Simulation summary

We ran HSE03 on SnSSe (space group P3m1) and found that its calculated band gap is 1.01 eV. As measured, SnSSe (alloy, P-3m1) has a band gap of 1.59 eV (nanostructure, diffuse reflectance).

When hcp Cs is calculated with DFT (PBE), the mass per unit volume is 1.872 g/cm^3, the average nearest-neighbour interatomic distance is 5.468 Å, the lattice parameter along the a axis is 5.540 Å, the unit-cell parameter c is 8.870 Å and the average Cs-site bond length (12 nearest neighbors) is 5.504 Å. Experiment gives Cs (bcc, Im-3m) a density of 1.9 g/cm³ (293 K).

We ran DFT (PBE) on PtCoPd (space group P3m1) and found that its density of states within about 0.2 eV of the Fermi energy is 1.112 states/eV per atom, its ⟨v_F⟩ is 3.668 10⁵ m/s, its DOS spin polarization near E_F is -66.22 % and its largest local magnetic moment (spin contribution) is 2.008 μB.

We ran PBE+D3 on BaSnGe₃O₉ (space group P6̄c2) (biaxial ε_∥ = +1.2%, (101̄0) plane) and found that its calculated band gap is 2.79 eV.

We ran DFT (PBEsol) on Ta₃WC₄ (space group Pm3̄m) and found that its density of states within about 0.2 eV of the Fermi energy is 0.345 states/eV per atom, its isotropic shear modulus μ (Hill approximation) is 239.8 GPa, its aggregate Young's modulus Y (VRH) is 587.7 GPa, its single-crystal elastic constant C11 is 836.7 GPa, its single-crystal elastic constant C12 is 116.7 GPa and its single-crystal elastic constant C44 is 181.7 GPa.

We ran PBE+D3(BJ) on Hg2SeTe (space group R3m) and found that its average volume per atom is 32.3 Å³/atom.

We ran DFT (PBEsol) on MoCoNiSi3 (space group R3m) (+0.8% biaxial strain in the (0001) plane) and found that its relative change in the (0001) interplanar spacing is -0.739 %.

When a sheet of As4S3Se3 is calculated with SCAN, the electron affinity (EA) is 4.89 eV.

We ran r2SCAN meta-GGA on Mg₆Zn₂BN (space group P4/mmm) and found that its ΔE_f is -0.03 eV/atom.

When PtPd₂NiSi₂ (space group P3m1) is calculated with r2SCAN meta-GGA (remark: doubtful: it includes the strain energy of another functional's geometry), the ΔE_f is -0.55 eV/atom.

We ran DFT (PBEsol) on RuCo₃Si₈ (space group C2/m) and found that its ΔE_f is -0.49 eV/atom.

When InAlPCl (space group R3m) is calculated with vdW-DF-cx (remark: doubtful), the hole effective mass (harmonic mean over directions) is 0.407 mₑ.